According to r2SCAN+rVV10, for the best-conducting or the mean polarisation, CdHg$_{4}$Cs$_{6}$ [P6$_{3}$mc] (remark: above a zero of ε1 at 2.16 eV that is too damped to count) has an energy of the lowest plasmon for the best-conducting or the mean polarisation of 3.85 eV.
At the r2SCAN meta-GGA level, Be$_{13}$Th [Fm$\bar{3}$c] shows a net magnetic moment of 0.00 μB/atom.
According to r2SCAN+U, Cu2CdO4 [I41/a] has a shear modulus of 56 GPa and a Young's modulus of 148 GPa.
According to r2SCAN0, calcite-type AlBO$_{3}$ [R$\bar{3}$c] has a static dielectric constant of 7.8.
According to r2SCANh, Sm$_{2}$BaO$_{4}$ [Pnma] (remark: without LO-TO splitting) has a highest zone-center phonon frequency of 575 cm-1.
Measurements on Cr2BaO4 (Pmmn) find a volume of 13.37 Å³/atom (diffraction). According to r2SCAN, at 300 K with vibrations, Cr$_{2}$BaO$_{4}$ [Pmmn] has a volume at 300 K with vibrations by r2SCAN of 13.54 Å³ per atom.
According to r2SCAN meta-GGA, UZnSr$_{2}$O$_{6}$ [P2$_{1}$/c] has a formation energy of -3.01 eV/atom.
At the r2SCAN meta-GGA level, the (11$\bar{2}$0) Mg$_{3}$BN$_{3}$ surface [P6$_{3}$cm] shows a surface energy of 1.06 J/m2.
At the Boltzmann equation in r2SCAN level, In$_{2}$Ag$_{2}$TeSe$_{3}$ [C2] shows a share of the lattice thermal conductivity that is tunnelling between modes at 300 K by the Boltzmann equation in r2SCAN of 10.44 %, a ratio of the lattice thermal conductivity in r2SCAN at 300 K in the best direction to that in the worst of 1.16, a lattice thermal conductivity in r2SCAN at 300 K in the worst direction of 0.88 W/(m K), a mean width of the phonons, as a share of their frequency, in r2SCAN at 300 K of 6.2 % and a mean lattice thermal conductivity at 300 K by the Boltzmann equation in r2SCAN of 0.96 W/(m K).
According to r2SCAN meta-GGA, Ti$_{4}$ZnN$_{3}$ [Cmcm] has a volume of 11.0 Å³/atom.
According to r2SCAN meta-GGA, Ti$_{2}$Ba$_{2}$O$_{5}$ [P4/mmm] has a largest atomic moment of 0.32 μB, a magnetisation of 0.00 T, a size of the spin polarisation at Fermi level of 0.00 % and a lead of parallel spins over the best other order of -14 meV per magnetic atom.
According to r2SCAN meta-GGA, GaPdBa [Pnma] has a density of 6.65 g/cm³, an energy above competing phases of 92 meV/atom, a cohesive energy of 3.61 eV/atom and a states at Fermi level of 0.64 per eV per atom.
According to r2SCAN+rVV10, HfCuKS$_{3}$ [Cmcm] has a net magnetic moment of 0.00 μB/atom.
At the r2SCAN+rVV10 level, ScIn2S4 [R-3m] shows a volume of 24.0 Å³/atom.
According to r2SCAN+rVV10, Bi$_{2}$SnLa$_{4}$ [I$\bar{4}$2d] has a largest atomic moment of 0.19 μB, a magnetisation of 0.09 T, a size of the spin polarisation at Fermi level of 51 % and a lead of parallel spins over the best other order of 6 meV per magnetic atom.
According to r2SCAN meta-GGA, the (201) orthorhombic Ta$_{2}$CaO$_{6}$ surface has a surface energy of 1.00 J/m2.